First-principles data

formula, space group, functional, volume [Å³/atom], experiment
MnP4O11, "P21/c, monoclinic", r2SCAN+U, 14.0, volume = 13.73 Å³/atom (diffraction)
AuGaGe, F-43m, DFT (r2SCAN), 19.5, -
Zr3Pd2Zn4, "Cccm, orthorhombic", DFT (r2SCAN), 16.6, -
BaMg2GaSi, "I4mm, tetragonal", DFT (r2SCAN), 24.8, -